DFT results

TaNbCN (space group Pmm2, #25)
functional: PBE
formation enthalpy: -0.71 eV/atom

RuAg (space group P4/mmm, #123)
functional: PBEsol
ρ_calc: 11.61 g cm⁻³
mean distance to the closest neighbouring atom: 2.616 angstrom
a-axis lattice constant: 2.616 angstrom
c lattice constant: 4.367 angstrom
average distance from the Ag site to its 12 nearest neighbors: 2.780 angstrom

cubic SrZrO₃, at a pressure of 7.5 GPa
functional: PBEsol
atomic volume: 13.6 Å^3/atom
experiment: SrZrO3 (Pnma) at ambient pressure: volume = 13.79 Å³/atom (diffraction)

BaSrZr₂O₆ (space group P4/mmm, #123), -0.75% (001) biaxial strain
functional: r²SCAN
calculated band-gap energy: 3.81 eV

B2 PtAl (space group Pm-3m)
functional: r²SCAN
atomic volume: 14.4 Å^3/atom

PbSn₃S₄ (space group R3̄m, #166)
functional: MACE-MPA-0 (machine-learned potential)
formation enthalpy: -0.44 eV/atom

OsSb₂ (space group Pnnm, #58)
functional: GW (G0W0 from PBE)
calculated direct gap Eg,dir: 0.982 eV

W₆RhPt (space group P4/mmm, #123), +2% (001) biaxial strain
functional: PBE
DOS near EF (about ±0.2 eV): 0.927 states/eV per atom

TiWO5 (space group Pmn21), +1.2% biaxial strain in the (001) plane
functional: r²SCAN
d_max from O to its first coordination shell: 2.011 angstrom
ε⊥ (normal to the (001) plane): -0.963 %

TiPtSi (space group F4̄3m, #216), -2.4% (001) biaxial strain
functional: PBE
strain energy per atom: 12.60 meV per atom
mean in-plane stress σ∥ (positive = tensile): -4.911 GPa

wolframite-type ScTaO₄, -4.5% (001) biaxial strain
functional: PBEsol
remark: without LO-TO splitting
top zone-centre optical mode: 871 cm-1

Cs2K4Mn2O7 (space group Pc)
functional: PBE+U
a-axis lattice constant: 6.897 angstrom
unit-cell parameter b: 9.240 angstrom
c lattice constant: 12.04 angstrom
β (conventional cell): 123.9 degrees

Zn₂PBr, 2D sheet
functional: PW91
calculated direct gap Eg,dir: 0.379 eV

Ga4Al2SbPAs4 (space group C2), -1% biaxial strain in the (001) plane
functional: GFN1-xTB (tight binding)
atomic volume: 23.5 Å^3/atom

WSe2, sheet
functional: PBEsol+SOC
conduction-band effective mass: 0.39 m₀

ScInGa₂O₆ (space group R3, #146), R3-type order, 100% pairs of dissimilar atoms
functional: MACE-MPA-0 (machine-learned potential)
total energy with respect to the R3 configuration with 54% unlike-atom pairs: -11.35 meV per atom